O4 Ta1 W1 (Cmmm, no. 65), at 5 GPa / DFT (LDA) / theoretical band gap: 0.00 eV
Bi1 Sb1 Te3 (Pmc2$_1$, no. 26) / HSE06@PBE / theoretical band gap: 0.75 eV
Cu3 Rh3 Sn2 (R-3m, no. 166) / DFT-PBE / theoretical band gap: 0.00 eV
HfSi2C3 (Cmc21) / DFT-PBEsol (remark: doubtful: the gap is so narrow that the bands may be crossed or inverted) / theoretical band gap: 0.04 eV
ordered Ge$_{0.125}$Si$_{0.875}$C (P3m1, no. 156), +2.25% shear strain between [1-100] and [0001] / HSE06@PBE / theoretical band gap: 2.84 eV
Ag1 Br1 Cl1 Li1 (P3m1, no. 156) / GW (G₀W₀@PBE) / theoretical band gap: 3.92 eV
Mn1 Ni1 O2 (P4/mmm, no. 123) / DFT (r2SCAN) / theoretical band gap: 0.00 eV
C5 Ti8 (R-3m, no. 166), +0.5% biaxial strain in the (0001) plane / DFT (r2SCAN) / theoretical band gap: 0.00 eV
W2V2S5Te3 (Cm), +2.4% biaxial strain in the (100) plane / PBE+D3(BJ) / theoretical band gap: 0.00 eV
Mo1 Pd1 Se6 Ti1, freestanding sheet, -2.4% biaxial strain in its plane / DFT-PBE / theoretical band gap: 0.00 eV
Sn3Pb2Si (Cm), on the lattice of Sn3Ge2Si / DFT (LDA) / theoretical band gap: 0.00 eV
Al1 Cu1 Fe1 Hg1 (P4mm, no. 99), at 8 GPa / PW91 / theoretical band gap: 0.00 eV
Mo2 Nb1 O11 Ta1 (R3m, no. 160) / DFT-PBE / theoretical band gap: 2.37 eV
ordered Mg$_{0.4}$Cd$_{0.6}$Te (R3m, no. 160), +1% uniaxial strain along [0001] / revTPSS / theoretical band gap: 1.34 eV; vs measured: Mg0.4Cd0.6Te (alloy, F-43m): band gap 2.35 eV (film, 5 K)
Ga2AlAs3 (P3m1), -1% uniaxial strain along [11-20] / GW (G₀W₀@PBE) / theoretical band gap: 1.17 eV
ordered GaP$_{0.5}$As$_{0.25}$Sb$_{0.25}$ (Amm2, no. 38), +3% uniaxial strain along [100] / hybrid DFT (HSE06) / theoretical band gap: 0.93 eV